First-principles data

* Ge2PbSi [P3m1], -1.5% biaxial strain in the (0001) plane: GGA-PBE N(EF) 0.241 states/eV per atom, strain energy Es 4.347 meV atom⁻¹, average in-plane stress (tensile positive) -1.562 GPa
* magnesite (MgCO3) [R-3c]: PBE+D3 average volume per atom 10 Å³/atom; vs lab value: volume 9.31 Å³/atom (diffraction)